Computed values

orthorhombic Ag2CaSiS4 (Pmn21); HSE06; calculated smallest direct gap: 3.268 eV; median energy of the optical transitions: 7.169 eV
tetragonal MgTe (magnesium telluride) (P42/mnm), [100] axis strained uniaxially by +0.5%; RS-DDH; calculated smallest direct gap: 3.579 eV; median energy of the optical transitions: 6.172 eV [measured: unstrained MgTe (F-43m): band gap = 3.5 eV (quoted in the Experimental column of Table 1)]
MgZnO2 (I-42d), -0.75% biaxial strain in the (001) plane; r2SCAN-L; calculated smallest direct gap: 2.287 eV [measured: MgZnO2 (alloy, P63mc): band gap = 4.5 eV (film)]
Sc2In2GaN5 (R-3m); evGW0@r2SCAN; calculated smallest direct gap: 2.751 eV
tetragonal AlO (aluminum monoxide) (P41212); DSH; calculated smallest direct gap: 5.155 eV
Ga4TaNb3O16 (C2), -2.4% uniaxial strain along [001]; GW (G₀W₀@r2SCAN); calculated smallest direct gap: 5.006 eV
rhombohedral LaSn2BiO6 (R-3); HSE06@PBE; calculated smallest direct gap: 2.381 eV
rhombohedral Ba2SrUO6 (R-3); DD-r2SCANH; calculated smallest direct gap: 5.226 eV
orthorhombic In5Sb3S3 (Pmm2); HSE06; calculated smallest direct gap: 0.350 eV; median energy of the optical transitions: 4.047 eV
orthorhombic Li3AuI4 (Amm2), at the lattice parameters of Li3AgI4; r2SCAN+SOC; calculated smallest direct gap: 1.866 eV
tetragonal MgHgGe2P4 (I-4), [001] axis strained uniaxially by -1.2%; HSE06; calculated smallest direct gap: 1.864 eV; median energy of the optical transitions: 4.821 eV; energy relative to the unstrained cell: 0.628 meV/atom; uniaxial stress, positive in tension: -0.720 GPa
monoclinic C14H12F4At2N2 (P21/c); optB88-vdW; calculated smallest direct gap: 2.976 eV
rhombohedral C13P2 (R-3m); HSE06; calculated smallest direct gap: 3.344 eV
monoclinic Rb2SrCaAsP (Pm), [100] axis strained uniaxially by +3%; PBE0; calculated smallest direct gap: 2.547 eV
In4Ga2AlAs7 (C2), +1.6% biaxial strain in the (001) plane; HSE06; calculated smallest direct gap: 0.687 eV; energy relative to the unstrained cell: 4.707 meV/atom; mean in-plane stress, positive in tension: 1.657 GPa
1T-hafnium diselenide, +2.25% shear, axes [11-20] and [1-100]; ωB97X; calculated smallest direct gap: 6.352 eV [measured: unstrained HfSe2 (1T, P-3m1): smallest direct gap = 2.02 eV (reflectivity)]
hexagonal germanium dioxide; DD-r2SCANH; calculated smallest direct gap: 7.551 eV [measured: band gap = 6.6 eV (hexagonal, quartz type)]
tetragonal K5AgO2Se (P4/mmm), [001] axis strained uniaxially by -2%; HSE06; calculated smallest direct gap: 2.881 eV; hole mass (harmonic mean over directions): 1.851 m_e; energy relative to the unstrained cell: 1.917 meV/atom; uniaxial stress, positive in tension: -1.109 GPa
trigonal SiSe2 (silicon diselenide) (P-3m1), [11-20] axis strained uniaxially by -2%; SCAN0; calculated smallest direct gap: 2.843 eV
calcite-type AlBO3 (R-3c); PBEsol; calculated smallest direct gap: 5.882 eV
hexagonal GaAlS2 (P-6m2); HSE06+D3; calculated smallest direct gap: 3.279 eV; shear modulus (Hill average): 17.12 GPa; Young's modulus (Hill average): 42.48 GPa; elastic constant C11: 115.5 GPa; elastic constant C12: 28.46 GPa; elastic constant C13: 4.76 GPa
CuAu-ordered copper indium sulfide (P-4m2); HSE06; calculated smallest direct gap: 1.252 eV; median energy of the optical transitions: 6.457 eV [measured: CuInS2 (chalcopyrite, I-42d): band gap = 1.5 eV]
Rb3TaTe4 (I-43m); LDA; calculated smallest direct gap: 1.293 eV
Mg3Cd2BeSe6 (P3m1); HSE06; calculated smallest direct gap: 2.299 eV
monoclinic Li3VO4 (lithium orthovanadate) (C2/m), at the lattice parameters of Li3NbO4; HSE06; calculated smallest direct gap: 2.636 eV [measured: unstrained Li3VO4 (Pmn21): optical gap = 3.87 eV (single crystal, UV-visible transmission edge)]
CdZn3SiO6 (R3m); evGW0@r2SCAN; calculated smallest direct gap: 1.713 eV
trigonal LaBiAl2O6 (P-3m1); GW (G₀W₀@r2SCAN); calculated smallest direct gap: 3.962 eV; median energy of the optical transitions: 9.308 eV
monoclinic C2H2N6O4 (P21/c), at p = 1.5 GPa; DD-RSH-CAM; calculated smallest direct gap: 7.065 eV
C2H16B9N (P21); LDA; calculated smallest direct gap: 3.482 eV
tetragonal Sr4Ti3O10 (I4/mmm); M06-2X; calculated smallest direct gap: 7.099 eV
orthorhombic Sn2Ge3Se2Te3 (Imm2), +3% [001] uniaxial strain, lateral dimensions fixed; r2SCANh; calculated smallest direct gap: 0.492 eV
hexagonal Zn4AlGaO7 (P63/mmc), biaxial ε∥ = +3%, (0001) plane; LC-ωPBE; calculated smallest direct gap: 8.629 eV